When Y4CuO7 (C2/m) is calculated with LDA+U, the electronic DOS in a window of about ±0.4 eV centered on the Fermi energy is 0.067 states/eV per atom.

When LiAlSe2 (Cm) is calculated with PET-MAD-S 1.6 (machine-learned potential), the cell volume per atom is 23 Å^3/atom.

When Li2MgF4 (Cmmm) is calculated with DFT-HSE06, the mass per unit volume is 2.634 g/cm³, the avg. NN distance r_NN is 1.988 angstrom, the a is 5.747 angstrom, the unit cell dimension b is 8.446 angstrom, the lattice parameter c is 2.966 angstrom and the average F-site bond length (first coordination sphere) is 2.043 angstrom.

When ZrNbSi2Bi2 (P4mm) (uniaxial strain ε = -2.4% along [001]) is calculated with DFT-HSE06 (remark: doubtful), the electronic DOS in a window of about ±0.2 eV centered on the Fermi energy is 0.245 states/eV per atom.

We ran evGW@r2SCAN on Sn2Ge5Se3Te4 (Cm) (+3% biaxial strain in the (100) plane) and found that its theoretical minimum vertical band gap is 0.276 eV.

We ran DFT (LDA) on SnHfS3Te (P3m1) and found that its formation energy is -0.9 eV/atom.

When Hf3Pt2PdAl3 (P-62m) is calculated with DFT-PBEsol (remark: without LO-TO splitting), the ω_max(Γ) is 321 1/cm.

We ran SevenNet-l3i5 (machine-learned potential) on CdSnZn2Te4 (Fmm2) and found that its ΔE relative to the I-4 configuration is 8.412 meV per atom.

When CO2 (Pa-3) at ambient pressure is measured, the volume is 14.82 Å³/atom (150 K, diffraction). When CO2 (P4_2/mnm) (at 0.5 GPa) is calculated with HSE06+D3 (remark: doubtful: two programs disagree under rVV10), the cell volume per atom is 14 Å^3/atom.

We ran DFT-r2SCAN on ScSbS (P4/nmm) (uniaxial strain ε = +1.5% along [001]) and found that its average transverse strain is -0.209 %.

We ran DFT (LDA) on CoCuAs (P4/nmm) (remark: doubtful: it includes the strain energy of another functional's geometry) and found that its formation energy is -0.1 eV/atom.

When CaB2S4 (Cccm) is calculated with DFT-r2SCAN, the effective mass of electrons is 0.59 m₀.

We ran MS1 on Zn8SSe7 (P3m1) (remark: doubtful: it includes the strain energy of another functional's geometry) and found that its formation energy is -0.7 eV/atom.

When LiAgSO4 (I-4) is calculated with vdW-DF, the G_Hill is 9.46 GPa, the aggregate Young's modulus Y (VRH) is 26.38 GPa, the C11 is 54.44 GPa, the C12 is 32.71 GPa and the C13 is 37.73 GPa.

When Pb2Sn2SeS3 (Cmmm) ([001] axis strained by +1%, remaining dimensions unchanged) is calculated with DFT-r2SCAN, the avg. NN distance r_NN is 2.960 angstrom, the smallest first-neighbour distance of selenium is 3.020 angstrom and the longest Se–neighbour distance in the first coordination sphere is 3.021 angstrom.

Experimentally, unstrained Pt7Cu (Fm-3m) has a volume of 14.77 Å³/atom (diffraction). When Pt7Cu (Fm-3m) (uniaxial strain ε = +2% along [111]) is calculated with DFT-r2SCAN, the cell volume per atom is 15 Å^3/atom.